When Ca2SiS4 [Pnma] is calculated with an optimally tuned hybrid, the theoretical E_gap is 5.3 eV. We ran r2SCANh on Li3TlO2 [C2] and found that its theoretical E_gap is 2.0 eV. We ran HSE06 on Cs2TiO3 [Cmcm] and found that its theoretical E_gap is 5.1 eV. When PbFCl-type BaBrF is calculated with HSE06, the theoretical E_gap is 6.1 eV. In the lab, it shows a band gap of 8.3 eV (excitation spectrum threshold). We ran HSE06 on KPtIO6 [P312] and found that its theoretical E_gap is 3.9 eV. When TlAgCdSe2 [P2/m] is calculated with HSE06, the theoretical E_gap is 0.9 eV. We ran r²SCAN on TlMnFeS3 [Ama2] and found that its theoretical E_gap is 0.7 eV. We ran HSE06 on Tl4InS3 [I4/m] and found that its theoretical E_gap is 1.2 eV. We ran an optimally tuned hybrid with spin-orbit coupling on AgAuF6 [Ia-3] and found that its theoretical E_gap is 2.1 eV. We ran HSE06 on RbK3Pt2C4 [P-3m1] and found that its theoretical E_gap is 1.6 eV. We ran HSE06 on LiNbO3 [Fmm2] and found that its theoretical E_gap is 4.3 eV. As measured, LiNbO3 (R3c) has an optical gap of 3.8 eV (single crystal, approximate, absorption edge at 330 nm). We ran HSE06 on Cu3AsS4 [Pmn2_1] and found that its theoretical E_gap is 0.9 eV. Experiment gives it a band gap of 1.36 eV. When Ba4PdF10 [I4/m] (no spin) is calculated with HSE06, the theoretical E_gap is 4.5 eV. When BaTbCuO2(BO3) [P4bm] is calculated with HSE06 (remark: 4f levels left out), the theoretical E_gap is 2.9 eV. We ran HSE06 on BaAg2SnS4 [I222] and found that its theoretical E_gap is 1.4 eV. As measured, it has a band gap of 1.77 eV (orthorhombic, single crystal). When PbFCl-type CaBrF [P4/nmm] is calculated with PBE, the theoretical E_gap is 5.1 eV. When Mn3ZnBi4 [P63/mmc] is calculated with r2SCAN+rVV10, the theoretical E_gap is 0.0 eV. When LaYO2I2 [Pmma] is calculated with DD-r2SCANH with spin-orbit coupling, the theoretical E_gap is 5.0 eV. When Sc2Sn3I8Br4 [C2/m] is calculated with HSE06, the theoretical E_gap is 2.0 eV. When BaCaBe4N4 [P4/nbm] is calculated with HSE06, the theoretical E_gap is 2.7 eV. We ran HSE06 on AgInTe2 [Fd-3m] and found that its theoretical E_gap is 0.0 eV. As measured, AgInTe2 (chalcopyrite, I-42d) has a band gap of 0.97 eV (300 K). We ran r2SCAN+U on cubic SrVO3 [Pm-3m] and found that its theoretical E_gap is 0.0 eV. We ran HSE06 on SrAl2O4 [I-4] and found that its theoretical E_gap is 6.1 eV. Experimentally, SrAl2O4 (P21) has an optical gap of 6.5 eV (onset of fundamental absorption in VUV spectra). When MgSO3·6H2O [R3] is calculated with r2SCAN+rVV10, the theoretical E_gap is 5.5 eV. We ran HSE06 on LiSrP [P6_3/mmc] and found that its theoretical E_gap is 2.1 eV. When Li4TiV3O8 [C2/m] is calculated with r2SCAN+U, the theoretical E_gap is 0.8 eV. When Mn7O8(AsO4) [F-43m] is calculated with r²SCAN, the theoretical E_gap is 0.0 eV. When tetragonal LiMnO2 [I4_1/amd] is calculated with r2SCAN+U, the theoretical E_gap is 1.9 eV. We ran r2SCAN+U on Li3FeNbO5 [Cm] and found that its theoretical E_gap is 1.7 eV. When RbOsO3 [R-3m] is calculated with r²SCAN, the theoretical E_gap is 0.9 eV. When RbAlSe2 [I-4m2] is calculated with HSE06, the theoretical E_gap is 2.8 eV. When CuNi3O4 [Pm-3m] is calculated with HSE06, the theoretical E_gap is 1.6 eV.